Calculated properties

The (11-20) surface of HfTa2O6 in P-3m1 (5.4 Å film) was studied in GGA-PBE (remark: doubtful: it includes the strain energy of another functional's geometry), where its surface energy γ equals 1.28 J/m^2. A (001)-oriented surface of rocksalt YBi in Fm-3m (thickness t = 9.5 Å) was studied in GGA-PBE, where its nearest-neighbor distance averaged over all atoms equals 3.107 Å, its film thickness t from the outermost nuclear positions equals 6.580 Å and its minimum distance between any two atoms equals 3.041 Å. NbTaSi2 in Amm2 was studied in RPBE, where its electronic DOS in a window of about ±0.2 eV centered on the Fermi energy equals 0.380 states/eV per atom and its average band velocity magnitude at EF equals 6.894 10⁵ m/s. Within HSE, SiAsPO7 in P21 is found to have a calculated band gap Eg of 5.17 eV. A (100)-oriented surface of GaAl5 in C2/m (thickness t = 12.1 Å) was studied in r²SCAN (remark: doubtful: the k-mesh, or the interpolation on it, may be too coarse), where its electronic DOS in a window of about ±0.2 eV centered on the Fermi energy equals 0.377 states/eV per atom. Ru4Ge3Si in R3 was studied in AM05, where its calculated energy gap between occupied and unoccupied states equals 0.132 eV. A (110)-oriented surface of double perovskite Cs2AgInF6 in Fm-3m (thickness t = 6.4 Å) was studied in GGA-PBEsol, where its conduction band minimum below the vacuum level equals 3.75 eV. Within PET-OMat-S+D3(BJ) (machine-learned potential), Ga-site Hg (site 2 of 3) in InGa3Te2Se2 in P3m1 (on 1 of 12 sublattice sites) is found to have an energy of substitution of 0.81 eV. A sheet of ZrS2 in P-3m1 (2 layers) was studied in HSE06@PBE, where its calculated band gap Eg equals 2.00 eV. As measured, bulk ZrS2 (P-3m1) has a band gap of 1.82 eV. Within GGA-PBEsol, InVC2 in P63mc is found to have an E_form of 0.67 eV/atom. Zn-site Mn in wurtzite ZnO (on 1 of 18 sublattice sites) was studied in r²SCAN, where its net spin magnetisation per cell equals 5 μ_B and its largest single-site spin moment (m_max) equals 4.412 μ_B. Mn6MgInC2 in Fm-3m was studied in GGA-PBEsol, where its electronic DOS in a window of about ±0.4 eV centered on the Fermi energy equals 0.941 states/eV per atom, its spin polarisation near the Fermi level equals -27.73 %, its isotropic shear modulus μ (Hill approximation) equals 96.47 GPa, its largest single-site spin moment (m_max) equals 1.619 μ_B, its energy relative to the composition-weighted average of Mn3InC and Mn3MgC in their Pm-3m forms equals -4.697 meV/atom and its transverse wave speed cT in a polycrystalline solid equals 3.666 km/s. Ge3Si3N8 in R-3m was studied in GGA-PBE, where its unit-cell parameter a equals 5.704 Å, its c lattice constant equals 13.96 Å, its mass density equals 5.244 g/cm^3, its nearest-neighbor distance averaged over all atoms equals 1.853 Å and its average nearest-neighbor distance around Ge (CN = 6) equals 1.995 Å. Within r²SCAN+SOC, a neutral N vacancy (next to 1 Hf, 3 Nb and 2 Ta) in HfTaNb4N6 in Pm (24-atom supercell, referenced to the pure elements) (remark: doubtful: it includes the strain energy of another functional's geometry) is found to have a defect formation enthalpy ΔHf of 2.97 eV. Within PBE0, a neutral S vacancy (site 5 of 8) in a sheet of BiIr2NbS8 (36-site supercell) is found to have a calculated largest energy gap near the Fermi level of 1.158 eV and a calculated energy gap between occupied and unoccupied states of 1.158 eV. Within GGA-PBE, a (100)-oriented surface of GaBP2 in P-4m2 (thickness t = 8.8 Å) is found to have a WF of 4.77 eV. A (010)-oriented surface of TaTiO4 in Cmmm (thickness t = 6.8 Å) was studied in GGA-PBE, where its surface energy γ equals 0.39 J/m^2. InGaAl2O6 in R3 was studied in GGA-PBE, where its elastic modulus C13 equals 96.86 GPa, its elastic modulus C33 equals 306.2 GPa and its elastic modulus C44 equals 88.72 GPa. GeSb2SeTe3 in R3m was studied in DFT-LDA (remark: doubtful: the gap is so narrow that the bands may be inverted), where its hole effective mass mh* harmonically averaged over directions equals 0.092 m0. Within GGA-PBE, ZrN in P63/mmc (remark: doubtful) is found to have an average band velocity magnitude at EF of 4.635 10⁵ m/s. Within GGA-PBEsol, a (100)-oriented surface of TiNbCu2 in P2/m (thickness t = 4.8 Å) is found to have a surface energy γ of 2.35 J/m^2. A (100)-oriented surface of HfNi2Si2 in I4/mmm (thickness t = 9.3 Å) was studied in GGA-PBEsol, where its electronic DOS in a window of about ±0.2 eV centered on the Fermi energy equals 0.700 states/eV per atom. Within MACE-MPA-0 (machine-learned potential), a (11-20)-oriented surface of CdZnSSe in R3m (thickness t = 10.0 Å) is found to have a surface energy γ of 0.20 J/m^2. Within PBEsol+D3(BJ), CdSe in P63/mmc is found to have a calculated band gap Eg of 0.00 eV. Experimentally, CdSe (hexagonal, P63mc) has a band gap of 1.7 eV. Within PW91, PtAg3Cu4 in Cm is found to have an electronic DOS in a window of about ±0.4 eV centered on the Fermi energy of 0.306 states/eV per atom. A (001)-oriented surface of GeO2 in I41/amd (thickness t = 11.4 Å) was studied in RPBE, where its WF equals 6.46 eV. Measurements on GeO2 (rutile, P42/mnm) find a work function of 5.5 eV. Within r²SCAN, a neutral S vacancy in MgPb2SSe2 in P-3m1 (24-atom cell, from the pure elements) is found to have a defect formation enthalpy ΔHf of 2.44 eV. Within GGA-PBEsol, CoTe2 in Pnnm is found to have an electronic DOS in a window of about ±0.2 eV centered on the Fermi energy of 0.855 states/eV per atom. Within DFT-LDA, a 2D sheet of GeBiSbTe4 in R3m (number of layers: 1) (remark: doubtful) is found to have a conduction band minimum below the vacuum level of 4.37 eV. Within PET-OMat-S (machine-learned potential), pseudobrookite-type Ti3O5 is found to have a cell volume per atom of 11.8 Å³/atom. In the lab, it shows a volume of 10.77 Å³/atom (diffraction). Within GLLB-SC, SnCSi22 in Amm2 is found to have a CBM effective mass of 0.28 m0. Within PET-OMat-S (machine-learned potential), a neutral H interstitial in LiSi2N3 in Cmc21 (36-atom cell, from the pure elements) is found to have a defect formation enthalpy ΔHf of 0.61 eV.